Task: estimate the r²SCAN result for Ag2La7Te2 [No. 44].
Answer: average volume per atom 33.8 Å³ per atom

Task: estimate the r²SCAN+U+rVV10 result for LiTl2MnCl6 [P-3m1].
Answer: average volume per atom 23.8 Å³ per atom

Task: estimate the r²SCAN result for IrO7Pb3 [No. 63].
Answer: average volume per atom 13.5 Å³ per atom

Task: estimate the r²SCAN result for IrNiTa2 [No. 123].
Answer: average volume per atom 15.0 Å³ per atom

Q: What does r²SCAN give for Co6Si6Zr [No. 191]?
A: The average volume per atom is 11.8 Å³ per atom.

Task: estimate the r²SCAN+rVV10 result for CaCl6H2 [No. 15].
Answer: average volume per atom 25.1 Å³ per atom

Q: What does r²SCAN give for La2RhY [No. 62]?
A: The average volume per atom is 30.3 Å³ per atom.

Q: What does r²SCAN give for AuNiPdSc [No. 119]?
A: The average volume per atom is 15.4 Å³ per atom.

Q: What does r²SCAN give for EuO5SiTi [No. 15]?
A: The average volume per atom is 12.0 Å³ per atom.

Task: estimate the r²SCAN result for FeLiSiV [No. 216].
Answer: average volume per atom 10.9 Å³ per atom

Q: What does r²SCAN+rVV10 give for At4Ta [No. 12]?
A: The average volume per atom is 39.0 Å³ per atom.

Q: What does r²SCAN give for Cu2InSSe2 [No. 9]?
A: The average volume per atom is 21.9 Å³ per atom.

Task: estimate the r²SCAN result for PRh2Y [No. 63].
Answer: average volume per atom 17.0 Å³ per atom

Q: What does r²SCAN give for K3LiCu2F9 [P-3m1]?
A: The average volume per atom is 12.4 Å³ per atom.

Q: What does r²SCAN give for Al3Sc2W [No. 194]?
A: The average volume per atom is 18.2 Å³ per atom.

Task: estimate the r²SCAN result for Ge2Ti2Y [No. 139].
Answer: average volume per atom 19.3 Å³ per atom

Task: estimate the r²SCAN+U+rVV10 result for Cl9Cs3InMn2 [No. 164].
Answer: average volume per atom 27.8 Å³ per atom

Q: What does r²SCAN give for CaGeO6Se [No. 149]?
A: The average volume per atom is 11.6 Å³ per atom.

Task: estimate the r²SCAN result for LaPdCuAu [R3m].
Answer: average volume per atom 20.8 Å³ per atom

Task: estimate the r²SCAN result for Cu4Au4Al3 [I4/mmm].
Answer: average volume per atom 14.4 Å³ per atom

Q: What does r²SCAN+U give for K6CoF8 [R-3m]?
A: The average volume per atom is 18.8 Å³ per atom.

Q: What does r²SCAN give for C2PSc6Se3 [No. 12]?
A: The average volume per atom is 17.4 Å³ per atom.

Q: What does r²SCAN give for In8La2Pd [No. 123]?
A: The average volume per atom is 25.5 Å³ per atom.

Measurements on Pu(TeO3)2 (P21/c) find a volume of 14.92 Å³/atom (diffraction).
Q: What does r²SCAN give for Pu(TeO3)2 [P21/c]?
A: The average volume per atom is 15.3 Å³ per atom.